At the PBE0 level, Be2SnSiP4 in I-4 shows a calculated VBM–CBM gap of 2.3 eV.
At the DFT (LDA) level, NiPtRu2 in Cmmm, orthorhombic (+2.4% biaxial strain in the (100) plane, other dimensions held) shows a mean density of states in a window of roughly ±0.2 eV centred on EF of 1.573 states/eV per atom, an average Fermi velocity of 3.374 10⁵ m/s, an elastic strain energy of 32.34 meV per atom and an average in-plane stress (tensile positive) of 15.54 GPa.
According to rev-vdW-DF2, Al3AsGaSb3 in Amm2, orthorhombic has a formation energy from the elements of -0.2 eV atom⁻¹.
At the DFT (PBEsol) level, GaIn3P3Sb in R3m, rhombohedral (remark: without LO-TO splitting) shows a top zone-centre optical mode of 346 cm^-1.
According to DFT (PBEsol), CuSSb in Pnma, orthorhombic has a bulk modulus of 66 GPa.
At the vdW-DF2 level, BBeZn in F-43m, cubic (remark: without LO-TO splitting) shows a top zone-centre optical mode of 414 cm^-1.
According to rVV10, NbZrS2Te2 in Cm has a formation energy from the elements of -1.0 eV atom⁻¹.
Experiment gives NiO4W (P2/c) a volume of 10.65 Å³/atom (diffraction). According to DFT (PBEsol), monoclinic NiO4W (remark: not the ground state) has a volume per atom of 10 Å³/atom.
According to HSEsol, CoGa2LaZn in I-4m2, tetragonal has a volume per atom of 19 Å³/atom.
According to r²SCAN+SOC, Co5Mo in P-62m, hexagonal (remark: doubtful) has a mean density of states in a window of roughly ±0.2 eV centred on EF of 1.003 states/eV per atom, a maximum spin magnetic moment on a single atom of 1.562 μ_B and a maximum absolute local orbital moment of 0.079 μ_B.
At the DFT (r2SCAN) level, SiTaTi in P-62m, hexagonal shows a ρ of 9.092 g cm⁻³, a mean nearest-neighbour distance of 2.568 angstrom, a lattice parameter a of 6.767 angstrom, a unit-cell edge length c of 3.549 angstrom and a mean distance d_avg of the 11 nearest atoms from the Ta site of 2.858 angstrom.
According to hybrid DFT (HSE06), CO6Sr2W in P-1, triclinic has a volume per atom of 12 Å³/atom.
According to BLYP, CdPdSr in P-6m2, hexagonal has a volume per atom of 29 Å³/atom.
Measurements on BaBi2Mn2 (ThCr2Si2-type, I4/mmm) at ambient pressure find an ordered moment of 3.83 μB (single crystal, for Mn, 4 K, single-crystal neutron diffraction). At the DFT (r2SCAN) level, BaBi2Mn2 in I4/mmm, tetragonal (at 1 GPa) shows a maximum spin magnetic moment on a single atom of 4.352 μ_B.
According to DFT (PBEsol), MnRu in P4/mmm, tetragonal has a ρ of 10.60 g cm⁻³, a mean nearest-neighbour distance of 2.574 angstrom, a lattice parameter a of 2.608 angstrom, a unit-cell edge length c of 3.592 angstrom and a mean distance d_avg of the 12 nearest atoms from the Ru site of 2.586 angstrom.
At the optB88-vdW level, Ge3S2Se4 in P-3m1, trigonal (remark: doubtful: it includes the strain energy of another functional's geometry) shows a formation energy from the elements of -0.2 eV atom⁻¹.